Computed values

PbSi5Ge6 (Pmm2, #25)
functional: PET-OMAD-S (machine-learned potential)
heat of formation: 0.1 eV per atom

BaSr2Zn3O6 (C2, #5)
functional: DFT (LDA)
heat of formation: -2.4 eV per atom

Pt3PO4F3 (R3, #146)
functional: vdW-DF-cx
heat of formation: -0.9 eV per atom

SnHfSi2Se8 (Pmmm, #47)
functional: SevenNet-0 (machine-learned potential)
remark: doubtful: it relaxed to a cell whose proportions differ from the given one's by over 8%
heat of formation: -0.3 eV per atom

B2 TiRu
functional: DFT (PBE)
heat of formation: -0.7 eV per atom
expt.: formation enthalpy = -154 kJ/mol (calorimetry)

Fe2Co3Ag3 (P4mm, #99)
functional: AM05
remark: doubtful: it includes the strain energy of another functional's geometry
heat of formation: 0.3 eV per atom

HfNbSi4 (Amm2, #38)
functional: DFT (PBE)
heat of formation: -0.5 eV per atom

ordered In0.5Ga0.5P0.25As0.75 (Pm, #6)
functional: DFT (PBEsol)
heat of formation: -0.2 eV per atom

CdNi2F8 (I422, #97)
functional: PBE+U
heat of formation: -2.0 eV per atom

InGaO3 (C2/m, #12)
functional: DFT (r2SCAN)
heat of formation: -1.9 eV per atom

Sr2ScBiO6 (P4/mmm, #123)
functional: SevenNet-0 (machine-learned potential)
heat of formation: -2.4 eV per atom

ordered In0.5Al0.5YN2 (P3m1, #156), P3m1-ordered, unlike-pair fraction 10%
functional: MACE-MPA-0 (machine-learned potential)
heat of formation: -1.0 eV per atom

BeMnSeS (Pmm2)
functional: SevenNet-l3i5 (machine-learned potential)
remark: not the ground state
heat of formation: -0.7 eV per atom

TiVO4 (C2/c, #15)
functional: DFT (LDA)
remark: doubtful: it includes the strain energy of another functional's geometry
heat of formation: -3.0 eV per atom

ordered Ta0.5Nb0.5VSi2 (Pmmm, #47)
functional: DFT (PBEsol)
heat of formation: -0.3 eV per atom

AuAg (P-6m2, #187)
functional: LAK
remark: doubtful: it includes the strain energy of another functional's geometry
heat of formation: 0.0 eV per atom
expt.: Ag0.5Au0.5 (alloy, Fm-3m): formation enthalpy = -0.95 kcal/mol (solid solution)

WSe2, sheet
functional: MS2
heat of formation: -0.6 eV per atom

Hf2Rh (I4/mcm, #140)
functional: DFT (r2SCAN)
heat of formation: -0.6 eV per atom
expt.: Hf2Rh (Fd-3m): formation enthalpy = -201 kJ/mol (give or take 0.016)

ordered VS0.25Se1.75 (P3m1, #156)
functional: PBE+D3(BJ)
heat of formation: -0.7 eV per atom

CaCdCr4O8 (Pmmn, #59)
functional: PBE+U
heat of formation: -2.4 eV per atom

ZrCo4Al8 (I4/mmm, #139)
functional: SevenNet-0 (machine-learned potential)
heat of formation: -0.6 eV per atom

BiSb3Se2Te4 (R3m, #160)
functional: PET-OMat-S+D3(BJ) (machine-learned potential)
heat of formation: -0.2 eV per atom

ordered Na3OBr0.5I0.5 (P4/mmm, #123)
functional: DFT (PBE)
heat of formation: -1.4 eV per atom

ordered CoNiSi0.75Ge0.25 (Pm, #6)
functional: PET-OMat-S (machine-learned potential)
heat of formation: -0.4 eV per atom

KHgCl3 (Pm-3m, #221)
functional: rVV10
remark: doubtful: it includes the strain energy of another functional's geometry
heat of formation: -1.2 eV per atom
expt.: KHgCl3 (phase not stated): formation enthalpy = -671.1 kJ/mol

WMo2Si6 (C222, #21)
functional: DFT (PBEsol)
heat of formation: -0.5 eV per atom

ZnIn2Se4 (Aem2)
functional: MACE-MPA-0 (machine-learned potential)
heat of formation: -0.6 eV per atom

AgCu2Sn (P-6m2, #187)
functional: DFT (LDA)
heat of formation: 0.2 eV per atom

ordered Ba0.5Sr0.5MoO3 (Fm-3m, #225)
functional: DFT (PBEsol)
heat of formation: -2.5 eV per atom

FeRhNi2 (P3m1, #156)
functional: DFT (PBE)
heat of formation: 0.0 eV per atom

Al3CoN (R3m)
functional: DFT (LDA)
remark: doubtful: it includes the strain energy of another functional's geometry
heat of formation: -0.3 eV per atom

rock-salt YN (Fm-3m, #225)
functional: DFT (PBE)
heat of formation: -1.7 eV per atom
expt.: formation enthalpy = -71.5 kcal/mol (fcc, 298 K)